| formula | symmetry | case | theory | remark | result | experiment |
|---|---|---|---|---|---|---|
| In2B2N3P | Imm2 | - | SCAN0 | - | computed smallest direct gap 1.829 eV | - |
| NaCu3S2 | R-3m | - | HSE06 hybrid DFT | doubtful | computed smallest direct gap 0.884 eV | - |
| CsAuSe2 | P4/mbm | pressure: 1 GPa | evGW0@r2SCAN | - | computed smallest direct gap 2.705 eV | - |
| CaScAgTe3 | Cmcm | on the lattice of SrScAgTe3 | PBE0-1/3 | - | computed smallest direct gap 2.352 eV | - |
| Li4Sn2S5O | Cm | - | GGA-PBEsol | - | computed smallest direct gap 0.849 eV | - |
| C4H15B11Br6Ge | P-1 | - | DD-RSH-CAM | - | computed smallest direct gap 6.683 eV | - |
| Sc2VAsO8 | I-4 | +2% axial strain along [001] at fixed cross-section | GGA-PBEsol | - | computed smallest direct gap 2.600 eV | - |
| C16H2Br2F10N4 | P-1 | at 2 GPa | HISS | - | computed smallest direct gap 3.064 eV; hole mass (harmonic mean over directions) 2.206 m_e | - |
| ZrPt2Se6 | C2/m | - | HSE06 hybrid DFT | - | computed smallest direct gap 1.208 eV | - |
| monoclinic Cu2SiS3 | Cc | +5.4% shear strain between [100] and [010] | HSE06 hybrid DFT | - | computed smallest direct gap 2.489 eV; hole mass (harmonic mean over directions) 0.768 m_e; energy relative to the unstrained cell 6.207 meV/atom; shear stress 2.056 GPa | unstrained Cu2SiS3 (Cc): band gap = 2.56 eV (powder) |
| Cd5HgS3Te3 | Cm | -1.6% (001) biaxial strain | LAK | - | computed smallest direct gap 0.778 eV | - |
| C7H5Br2NO2 | P-1 | - | optB88-vdW | - | computed smallest direct gap 2.744 eV | - |
| In4Al2Sb3As3 | P-4m2 | biaxially strained by +2.4% in the (001) plane, cell otherwise fixed | HSE06 hybrid DFT | - | computed smallest direct gap 0.205 eV; median energy of the optical transitions 3.597 eV | - |
| PbHg2SSe2 | Cmc2_1 | - | HSE06 hybrid DFT | - | computed smallest direct gap 2.109 eV; hole mass (harmonic mean over directions) 0.763 m_e | - |
| SrS3 | Aea2 | -1.2% biaxial strain in the (001) plane | B3LYP | - | computed smallest direct gap 2.625 eV | - |
| ZnTiGeO5 | C2/c | - | LDA+U | - | computed smallest direct gap 3.204 eV | - |
| YAuOS | Cmme | +2% biaxial strain in the (001) plane, other dimensions held | HSE06 hybrid DFT | - | computed smallest direct gap 1.342 eV; energy relative to the unstrained cell 8.861 meV/atom; mean in-plane stress, positive in tension 4.018 GPa | - |
| SnIBr2 | C2/m | biaxially strained by -3% in the (001) plane, cell otherwise fixed | GW (G0W0@r2SCAN) | - | computed smallest direct gap 4.260 eV | - |
| BaSrO4 | C2/m | pressure: 16 GPa | GW (G0W0@HSE06) | - | computed smallest direct gap 4.995 eV; median energy of the optical transitions 13.22 eV | - |
| Cs2TeCl2Br4 | I4/mmm | - | LC-ωPBE | - | computed smallest direct gap 7.460 eV | - |
| stillwellite-type lead borophosphate | - | pressure: 6 GPa | DFT-LDA | - | computed smallest direct gap 4.731 eV | - |
| strontium orthovanadate | R-3m | - | evGW0@PBEsol | - | computed smallest direct gap 6.914 eV | band gap = 3.45 eV (powder, 295 K, UV-visible diffuse reflectance) |
| hafnium titanate | P4/nmm | - | WC | - | computed smallest direct gap 1.271 eV | - |
| C10H7F2N3O | P-1 | pressure: 1.5 GPa | rVV10 | - | computed smallest direct gap 2.889 eV | - |